Calculated properties

Rb$_2$S$_2$ (dirubidium disulfide) in P$\bar{6}$2m, hexagonal by HSE06 => theoretical E$_{gap}$ 2.7 eV
dolomite-type BaSnB$_2$O$_6$ by HSE06 => theoretical E$_{gap}$ 5.7 eV
Sn$_2$Rb$_2$O$_3$ in R$\bar{3}$m, rhombohedral by an optimally tuned hybrid with spin-orbit coupling => theoretical E$_{gap}$ 2.5 eV
NaY(TeO3)2 in P21/c by HSE06 => theoretical E$_{gap}$ 4.5 eV
NbO$_2$I in Ama2, orthorhombic by DD-r2SCANH with spin-orbit coupling => theoretical E$_{gap}$ 1.9 eV
MoHf$_2$Li$_{10}$N$_8$ in P2$_1$/m, monoclinic by DD-r2SCANH with spin-orbit coupling => theoretical E$_{gap}$ 3.3 eV
KTeSe in C2/c, monoclinic by HSE06 => theoretical E$_{gap}$ 1.2 eV
MnMgCl$_6$ in R3, rhombohedral by HSE06 => theoretical E$_{gap}$ 2.3 eV
Pb$_2$ZrTiO$_6$ (lead zirconate titanate 50/50) in Cm, monoclinic by r2SCAN+rVV10 => theoretical E$_{gap}$ 3.1 eV
BeNaKI$_4$ in Pnma, orthorhombic by HSE06 => theoretical E$_{gap}$ 5.1 eV
CsPb(CO$_3$)F (cesium lead fluorocarbonate) in P$\bar{6}$m2, hexagonal by HSE06 => theoretical E$_{gap}$ 4.7 eV [experiment: band gap 4.15 eV]
Sr$_2$ZnWO$_6$ (strontium zinc tungstate) in I4/m, tetragonal by HSE06 => theoretical E$_{gap}$ 4.7 eV